We ran LDA (VWN) on Nb2CN (Imma) (remark: doubtful: it includes the strain energy of another functional's geometry) and found that its energy relative to the P4/mmm ordering is -11.10 meV atom⁻¹.
When ordered ZnS0.6Te0.4 (R3m) is calculated with Stillinger-Weber (force field) (remark: without LO-TO splitting), the highest-frequency Γ mode without LO–TO splitting is 442 cm⁻¹.
When ZrHfSi2O8 (C2/m) is calculated with GGA-PBE, the mass density is 6.011 g cm⁻³, the ⟨d_NN⟩ is 1.864 Å, the cell length a is 9.178 Å, the b lattice parameter is 5.956 Å, the cell parameter along the c axis is 4.590 Å and the β angle of the conventional unit cell is 91.74 °.
When stishovite (SiO2) (P42/mnm) (-2.4% strain applied along the [110] axis) is calculated with GGA-PBEsol, the average transverse strain is 0.272 %.
When ordered ZnS0.5Se0.5 (P-4m2) (+1% (001) biaxial strain) is calculated with LDA, the V/N is 20.1 Å³ per atom.
When TaYO4 (P-4m2) (at a pressure of 12 GPa) is calculated with GW (G0W0 from PBE), the theoretical energy band gap is 3.63 eV. In experiments on TaYO4 (phase not stated) at ambient pressure, the optical gap is 5.0 eV (luminescence excitation spectrum).
We ran r²SCAN on MoW2C3 (P-6m2) and found that its heat of formation is -0.21 eV per atom.
We ran GFN1-xTB (tight binding) on Al4NPAs2 (R3m) and found that its V/N is 19.3 Å³ per atom.
When Sn2Si6C5Ge3 (P3m1) (+1.5% shear, axes [1-100] and [0001]) is calculated with rev-vdW-DF2, the ⟨d_NN⟩ is 2.064 Å, the d_min(Si–first shell) is 1.901 Å and the distance from Si to its farthest first-shell neighbor is 2.437 Å.
When Mn2Au2P (Cccm) is calculated with GGA-PBE, the maximum spin magnetic moment on a single atom is 3.470 Bohr magnetons.
We ran GGA-PBE on KCl and found that its mass density is 1.905 g cm⁻³, its ⟨d_NN⟩ is 3.191 Å, its cell length a is 6.382 Å and its mean distance d_avg of the 6 nearest atoms from the K site is 3.191 Å. Measurements on it find a density of 1984 kg/m³ (sylvine) and a = 6.291 Å (rock salt).
When ordered Mo0.75W0.25Se2 (Imm2) is calculated with rev-vdW-DF2 (remark: doubtful: two programs disagree under rev-vdW-DF2), the directionally averaged hole effective mass (harmonic mean) is 0.978 mₑ.
When NiPtPd2Fe4 (C2/m) is calculated with EAM (force field) (remark: without LO-TO splitting), the highest-frequency Γ mode without LO–TO splitting is 268 cm⁻¹.
We ran PET-MAD-S 1.6 (machine-learned potential) on WSnLi6S8 (P-42m) (fixed Li6GeWS8 cell) and found that its G_Hill is 3.73 GPa, its Hill-averaged Young's modulus is 10.05 GPa, its elastic constant C11 is 28.00 GPa, its elastic constant C12 is 2.98 GPa, its elastic constant C13 is 1.70 GPa and its elastic constant C33 is 29.09 GPa.
We ran PBE+rVV10L on rock-salt AgF (Fm-3m) (remark: doubtful) and found that its DOS within ~0.2 eV of E_F is 0.183 states/eV per atom.
We ran r2SCAN+rVV10 on 1T-HfSe2 (P-3m1) and found that its heat of formation is -1.56 eV per atom.
When In (R-3m) is calculated with revPBE, the V/N is 28.7 Å³ per atom. Experiment gives In (I4/mmm) a volume of 25.49 Å³/atom (diffraction).
We ran GGA-PBE on NbBiCa2O6 (I4/m) and found that its directionally averaged hole effective mass (harmonic mean) is 0.461 mₑ.
When ZnCd2MgSe4 (I-4) (-1.2% (001) biaxial strain) is calculated with HSE06@PBE, the theoretical minimum vertical band gap is 1.956 eV.
When β-Y2Si2O7 (C2/m) is calculated with GGA-PBEsol, the heat of formation is -3.34 eV per atom.
When Mg2CaSb2 (P-3m1) (-1.5% (0001) biaxial strain) is calculated with LDA, the strain energy is 4.119 meV atom⁻¹ and the ⟨σ_∥⟩ (tension positive) is -1.667 GPa.
We ran LDA on MgEu (Pm-3m) (-3% uniaxial strain along [001]) and found that its magnetic moment per atom is 3.63 μ_B/atom.
When an isolated sheet of BiSbSTe2 is calculated with PBE+SOC (remark: doubtful), the E_vac − E_VBM is 5.99 eV.
When Be3HgS4 (Pm) (at a pressure of 4.5 GPa) is calculated with GGA-PBEsol, the cell length a is 5.876 Å, the b lattice parameter is 3.464 Å, the cell parameter along the c axis is 6.218 Å, the mass density is 4.670 g cm⁻³, the ⟨d_NN⟩ is 2.110 Å and the mean distance d_avg of the 4 nearest atoms from the Be site is 2.105 Å.